DFT results

When the (11-20) face of hexagonal VGe2 (space group #180) (slab thickness = 6.3 Å) is calculated with r2SCAN, the surface energy is 1.35 J/m2.

We ran r2SCAN on the (010) face of monoclinic MnBSi (space group #11) (slab thickness = 4.3 Å) (remark: doubtful) and found that its work function is 4.60 eV.

When V_Br⁰ in trigonal Sr2TeBr2 (space group #164) (30 atoms/cell) is calculated with r2SCAN+D3(BJ), the mean outward shift of the defect site's first shell of neighbours is -0.157 Å and the largest shift of a host atom is 0.250 Å.

We ran PBEsol on the (10-10) face of ReB2-type RuB2 (slab thickness = 10.0 Å) and found that its theoretical band gap is 0.00 eV. Experiment gives bulk RuB2 (Pmmn) a band gap of 0 eV (a metal, no gap).

When Pb_Ag (10-fold site) in hexagonal Ga4Ag6Ca (space group #187) (1 of 18 replaced) is calculated with HSE06, the density of states within about 0.4 eV of the Fermi level is 0.284 states/eV per atom.

We ran r2SCAN on Pt_Au (14-fold site) in tetragonal Au3Y2Ca (space group #123) (1 of 12 replaced) and found that its lattice constant a is 3.591 Å, its lattice constant c is 10.75 Å, its mean distance from the doped site to its 14 nearest neighbours is 3.270 Å and its change in volume per atom is -0.755 %.

When Ni substituting for Rh in AcRhH6 (space group R-3m) (1 in 4) is calculated with HSE06 (remark: doubtful), the net spin moment of the cell is 0.250 μB and the largest spin moment on one atom is 0.118 μB.

When V substituting for Cu in wurtzite-stannite Cu2ZnGeS4 (space group Pmn21) (1 in 8) is calculated with HSE06, the theoretical widest gap near the Fermi level is 0.703 eV, the theoretical gap between filled and empty levels is 0.443 eV, the net spin moment of the cell is 4 μB and the largest spin moment on one atom is 2.703 μB. As measured, undoped Cu2ZnGeS4 (orthorhombic, Pmn21) has a band gap of 2.04 eV.

When Hf substituting for Fe (site 2 of 2) in FeSi2 (space group Cmce) (1 in 16) is calculated with MACE-MPA-0 (machine-learned potential), the substitution energy is 2.34 eV.

When Sn_Ga in cubic GaCo7 (space group #225) (1 of 4 replaced) is calculated with PBEsol, the substitution energy is 1.00 eV.

When monoclinic Na2Sb2SeS3 (space group #6) is calculated with LAK, the mean electron mass is 0.30 m_e.

When tetragonal Cu2MoTi5 (space group #139) is calculated with r2SCAN+SOC (remark: doubtful: it includes the strain energy of another functional's geometry), the energy of formation is -0.06 eV/atom.